{"compound": "silver aluminum selenide AgAlSe₂", "space_group": "P4̄m2, no. 115", "system": "ε_biax = +1.2% in the (001) plane", "lab value": "unstrained AgAlSe2 (I-42d): volume = 23.83 Å³/atom (diffraction)", "method": "DFT (LDA)", "volume [Å³ per atom]": 24.0}
{"compound": "Sr2Au", "space_group": "Pnnm", "method": "DFT-PBEsol", "volume [Å³ per atom]": 39.8}
{"compound": "hafnium zirconium carbide HfZrC", "space_group": "Pmn2₁, no. 31", "method": "HSE03", "volume [Å³ per atom]": 16.7}
{"compound": "magnesium telluride MgTe", "space_group": "Pmmn, no. 59", "lab value": "MgTe (P63mc): volume = 33.00 Å³/atom (diffraction)", "method": "PET-OMat-S (machine-learned potential)", "volume [Å³ per atom]": 37.2}
{"compound": "yttrium scandium telluride YScTe", "space_group": "P4/nmm, no. 129", "method": "SOGGA", "volume [Å³ per atom]": 23.9}
{"compound": "beta-Si₃N₄", "system": "ε_biax = +0.5% in the (0001) plane", "lab value": "unstrained Si3N4 (P63/m): volume = 10.42 Å³/atom (diffraction)", "method": "TM", "volume [Å³ per atom]": 10.5}
{"compound": "ordered K₀.₅Na₀.₅Mg₀.₂₅Zn₀.₇₅P", "space_group": "Fmm2, no. 42", "method": "DFT-r2SCAN", "volume [Å³ per atom]": 21.6}
{"compound": "chalcopyrite ZnSnN₂", "space_group": "I4̄2d, no. 122", "method": "DFT-r2SCAN", "volume [Å³ per atom]": 13.5}